DFT results

Task: estimate the PBEsol result for AgO (I41/a) (+3% biaxial strain in the (100) plane).
Answer: c 9.510 Å, density ρ 7.668 g cm⁻³, average distance from each atom to its closest neighbor 2.043 Å, d_min(O–first shell) 2.023 Å, longest O–X distance (X = first-shell neighbor) 2.091 Å and perpendicular strain ε⊥ along the (100) normal -3.942 %
Experiment gives unstrained AgO (I41/a) a = 6.833, c = 9.122 Å (diffraction). Experiment gives unstrained AgO (P21/c) a density of 7.5 g/cm³ (298 K).

Task: estimate the PBE result for Sr₂TiSnO₆ (I4/m, #87) (uniaxially strained by +1% along [110]).
Answer: c 8.093 Å, density ρ 5.572 g cm⁻³, average distance from each atom to its closest neighbor 2.119 Å, d_min(Sr–first shell) 2.631 Å, longest Sr–X distance (X = first-shell neighbor) 3.102 Å and mean transverse normal strain -0.230 %